MGGAC run on MnCo2Ge (space group Fm-3m) finished: mean density of states in a window of roughly ±0.4 eV centred on E_F = 0.367 states/eV per atom, spin polarization near E_F = 55.07 %, maximum atom-resolved spin moment = 3.319 μ_B [measured: ordered moment = 3.25 μB (for Mn, XMCD)]
r2SCAN+SOC run on Y4GePTe2 (space group No. 65) finished: mean density of states in a window of roughly ±0.4 eV centred on E_F = 0.248 states/eV per atom
r2SCAN run on Ru2BC (space group P-6m2), 2 + 2 superlattice finished: mean density of states in a window of roughly ±0.4 eV centred on E_F = 0.333 states/eV per atom
r2SCAN+SOC run on Ta4WRu3 (space group No. 123) finished: mean density of states in a window of roughly ±0.4 eV centred on E_F = 0.832 states/eV per atom
MVS run on MoCo4Pt (space group F-43m) (remark: doubtful) finished: mean density of states in a window of roughly ±0.4 eV centred on E_F = 1.218 states/eV per atom, spin polarization near E_F = -54.61 %, maximum atom-resolved spin moment = 1.830 μ_B
r2SCAN run on La4Pd4CuAg (space group No. 51), 2:2 superlattice finished: mean density of states in a window of roughly ±0.4 eV centred on E_F = 0.690 states/eV per atom
LDA run on La2Ir2Zn (space group No. 71) finished: mean density of states in a window of roughly ±0.4 eV centred on E_F = 0.638 states/eV per atom
r2SCAN run on Ta4Mn3Fe (space group Pmmm) finished: mean density of states in a window of roughly ±0.4 eV centred on E_F = 0.431 states/eV per atom, spin polarization near E_F = 43.34 %, maximum atom-resolved spin moment = 1.310 μ_B
vdW-DF2 run on Pd3CuAgSb (space group No. 51), 2:2 superlattice finished: mean density of states in a window of roughly ±0.4 eV centred on E_F = 0.407 states/eV per atom
PBEsol run on VSi2 (space group No. 139) finished: mean density of states in a window of roughly ±0.4 eV centred on E_F = 0.423 states/eV per atom
HISS run on Pt2CoNi2Al3 (space group R3m) finished: mean density of states in a window of roughly ±0.4 eV centred on E_F = 0.221 states/eV per atom, spin polarization near E_F = -1.03 %, maximum atom-resolved spin moment = 2.442 μ_B
rVV10 run on HfVSe4 (space group No. 164) finished: mean density of states in a window of roughly ±0.4 eV centred on E_F = 0.498 states/eV per atom, spin polarization near E_F = 69.19 %, maximum atom-resolved spin moment = 1.215 μ_B
PBEsol run on Ti6InSn (space group No. 11), 2:2 superlattice finished: mean density of states in a window of roughly ±0.4 eV centred on E_F = 1.114 states/eV per atom
r2SCAN run on FeCo4Pd3 (space group No. 139) finished: mean density of states in a window of roughly ±0.4 eV centred on E_F = 0.815 states/eV per atom, spin polarization near E_F = -67.98 %, maximum atom-resolved spin moment = 3.044 μ_B
r2SCAN run on Y2FeAg (space group No. 123) finished: mean density of states in a window of roughly ±0.4 eV centred on E_F = 0.920 states/eV per atom, spin polarization near E_F = -31.26 %, maximum atom-resolved spin moment = 2.472 μ_B
HSE06 run on hexagonal Cr2N finished: mean density of states in a window of roughly ±0.4 eV centred on E_F = 0.619 states/eV per atom
PBEsol run on TaMo2 (space group No. 227) finished: mean density of states in a window of roughly ±0.4 eV centred on E_F = 0.969 states/eV per atom
LDA (VWN) run on Ta4VW (space group No. 47), 1:1 superlattice finished: mean density of states in a window of roughly ±0.4 eV centred on E_F = 1.250 states/eV per atom
HSE12s+SOC run on AuIn (space group No. 62) finished: mean density of states in a window of roughly ±0.4 eV centred on E_F = 0.267 states/eV per atom
r2SCAN run on BaSrFe2Co2P4 (space group No. 21), 2:2 superlattice finished: mean density of states in a window of roughly ±0.4 eV centred on E_F = 0.459 states/eV per atom
PBEsol run on Y6Ga2CN (space group P4/mmm), 1 + 1 superlattice finished: mean density of states in a window of roughly ±0.4 eV centred on E_F = 0.319 states/eV per atom
r2SCAN run on In4HgSeS2 (space group No. 10) finished: mean density of states in a window of roughly ±0.4 eV centred on E_F = 0.337 states/eV per atom
WC run on Co6Al5Ge (space group No. 65) finished: mean density of states in a window of roughly ±0.4 eV centred on E_F = 0.542 states/eV per atom, spin polarization near E_F = 21.40 %, maximum atom-resolved spin moment = 0.293 μ_B
r2SCAN run on CdZn2Sb2 (space group No. 164) finished: mean density of states in a window of roughly ±0.4 eV centred on E_F = 0.250 states/eV per atom
PBEsol run on La2CoNi (space group No. 187), 4:4 superlattice (remark: doubtful) finished: mean density of states in a window of roughly ±0.4 eV centred on E_F = 0.906 states/eV per atom
PBEsol run on CuCo2Sn (space group No. 123) finished: mean density of states in a window of roughly ±0.4 eV centred on E_F = 1.128 states/eV per atom, spin polarization near E_F = -52.66 %, shear modulus (VRH average) = 76.61 GPa, polycrystalline Young's modulus (Hill) = 201.4 GPa, second-order elastic constant C11 = 274.9 GPa, second-order elastic constant C12 = 116.5 GPa
LDA run on Ca6Mg2CN (space group No. 123), 2:2 superlattice finished: mean density of states in a window of roughly ±0.4 eV centred on E_F = 0.828 states/eV per atom
LAK run on MgPd3 (space group Pmmn) finished: mean density of states in a window of roughly ±0.4 eV centred on E_F = 0.688 states/eV per atom
r2SCAN run on CoRu2Sb (space group No. 123) (remark: not the ground state) finished: mean density of states in a window of roughly ±0.4 eV centred on E_F = 0.659 states/eV per atom, spin polarization near E_F = -12.03 %, maximum atom-resolved spin moment = 2.199 μ_B
r2SCAN run on W4RuRhAg2 (space group No. 123), 1:1 superlattice finished: mean density of states in a window of roughly ±0.4 eV centred on E_F = 0.718 states/eV per atom
r2SCAN+rVV10 run on WPtRhCo (space group No. 40), 1:1 superlattice finished: mean density of states in a window of roughly ±0.4 eV centred on E_F = 0.656 states/eV per atom, spin polarization near E_F = -1.31 %, maximum atom-resolved spin moment = 1.563 μ_B
r2SCAN+rVV10 run on TaS2 (space group No. 166) finished: mean density of states in a window of roughly ±0.4 eV centred on E_F = 0.458 states/eV per atom